First-principles data

At the GFN1-xTB (tight binding) level, 3R-WS2 in R3m (+4.5% shear strain between [1-100] and [11-20]) shows a lowest optical phonon frequency at Γ (imaginary shown as negative) of 303.4 cm-1.
At the DFT (r2SCAN) level, Ag2GeS3 in Cc (-1% biaxial strain in the (010) plane) shows a lowest optical phonon frequency at Γ (imaginary shown as negative) of 16.78 cm-1.
According to DFT (r2SCAN), BaMgAg2V2O8 in P-3 (+2.25% uniaxial strain along [1-100], other dimensions held) has a lowest optical phonon frequency at Γ (imaginary shown as negative) of 42.04 cm-1.
According to DFT (r2SCAN), ordered Sn0.25Si0.75 in P-3m1 (at a pressure of 6 GPa) has a lowest optical phonon frequency at Γ (imaginary shown as negative) of 47.57 cm-1, an average lattice thermal conductivity at 300 K of 46.69 W/m-K, a lattice thermal conductivity κ_⊥ (normal to c) at 300 K of 55.13 W/m-K, a c-axis lattice thermal conductivity at 300 K of 29.80 W/m-K and an average lattice thermal conductivity of the isotopically pure crystal at 300 K of 51.80 W/m-K.
According to DFT (PBEsol), Cu2CdSnSeTe3 in Cm (-3% uniaxial strain along [010]) has a lowest optical phonon frequency at Γ (imaginary shown as negative) of 41.44 cm-1.
According to PET-OMAD-S (machine-learned potential), PbSiP2 in I-42d (on the lattice of CdSiP2) has a lowest optical phonon frequency at Γ (imaginary shown as negative) of -103.9 cm-1.
At the hybrid DFT (HSE06) level, NaCd2AlS4 in I-42m shows a lowest optical phonon frequency at Γ (imaginary shown as negative) of 64.96 cm-1.
According to PET-MAD-S 1.6 (machine-learned potential), Ta2Nb in I4/mmm has a lowest optical phonon frequency at Γ (imaginary shown as negative) of 117.1 cm-1.
According to DFT (r2SCAN), HfIr3 in Pm-3m (+1.5% shear deformation between [001] and [110]) has a lowest optical phonon frequency at Γ (imaginary shown as negative) of 128.2 cm-1.
According to DFT (PBEsol), delta-titanium(III) nitride ((111) in-plane biaxial strain of -1%) has a lowest optical phonon frequency at Γ (imaginary shown as negative) of 545.3 cm-1.
At the r2SCAN+D3(BJ)-ATM level, NaLiSn2Br6 in R3 shows a lowest optical phonon frequency at Γ (imaginary shown as negative) of 39.00 cm-1, an average high-frequency dielectric constant of 4.128, an isotropically averaged refractive index n(λ → ∞) of 2.032 and a birefringence Δn (n_e − n_o) of -0.014.
According to DFT (r2SCAN), 2H-zinc monosulfide (+4.5% shear deformation between [1-100] and [0001]) has a lowest optical phonon frequency at Γ (imaginary shown as negative) of 71.86 cm-1.
According to GFN1-xTB (tight binding), ordered GaP0.8Sb0.2 in Imm2 ((100) in-plane biaxial strain of +0.5%) has a lowest optical phonon frequency at Γ (imaginary shown as negative) of 41.57 cm-1.
According to PET-MAD-S 1.6 (machine-learned potential), ordered Ta0.5Nb0.5Bi in Pmm2 ((010) in-plane biaxial strain of +1%) has a lowest optical phonon frequency at Γ (imaginary shown as negative) of 40.40 cm-1.
According to DFT (r2SCAN), In4Al4SbAs7 in R3m has a lowest optical phonon frequency at Γ (imaginary shown as negative) of 25.71 cm-1.
At the PBEsol+SOC level, RbY2TlS4 in P-6m2 shows a lowest optical phonon frequency at Γ (imaginary shown as negative) of 41.27 cm-1.
At the MACE-MPA-0 (machine-learned potential) level, InB2AsSb2 in P3m1 shows a lowest optical phonon frequency at Γ (imaginary shown as negative) of 23.01 cm-1.
According to PET-MAD-S 1.6 (machine-learned potential), YAu2Al2 in I4/mmm has a lowest optical phonon frequency at Γ (imaginary shown as negative) of 71.25 cm-1.
At the DFT (r2SCAN) level, TeO2 in Fdd2 shows a lowest optical phonon frequency at Γ (imaginary shown as negative) of 141.7 cm-1, an average high-frequency dielectric constant of 4.397 and an isotropically averaged refractive index n(λ → ∞) of 2.097. In the lab, TeO2 (P41212) shows a refractive index of 2.26 (at 633 nm). In the lab, TeO2 (alpha, tetragonal paratellurite, P41212) shows an electronic permittivity of 5.38 (single crystal, along c, 300 K, FT-IR reflectance).
At the DFT (PBEsol) level, Ba3Ti2S6 in I4/mmm (+1% (001) biaxial strain, out-of-plane dimension fixed) shows a lowest optical phonon frequency at Γ (imaginary shown as negative) of 48.14 cm-1.
According to EAM (force field), Ta4AlW5 in P4/mmm (-1% biaxial strain in the (001) plane) has a lowest optical phonon frequency at Γ (imaginary shown as negative) of 48.08 cm-1.
According to SG4, AlP (aluminum monophosphide) in P42/mnm has a lowest optical phonon frequency at Γ (imaginary shown as negative) of 29.41 cm-1, an average high-frequency dielectric constant of 8.159, an isotropically averaged refractive index n(λ → ∞) of 2.856 and a birefringence Δn (n_e − n_o) of -0.044. In experiments on AlP (F-43m), the electronic permittivity is 7.54 and the refractive index is 3.03 (near the band gap wavelength).
According to DFT (LDA), L12 Ni3Mn has a lowest optical phonon frequency at Γ (imaginary shown as negative) of 227.5 cm-1.
According to PET-OMat-S (machine-learned potential), Nb2IrPt5 in I4/mmm (under uniaxial strain of -2% in the [100] direction) has a lowest optical phonon frequency at Γ (imaginary shown as negative) of 61.10 cm-1.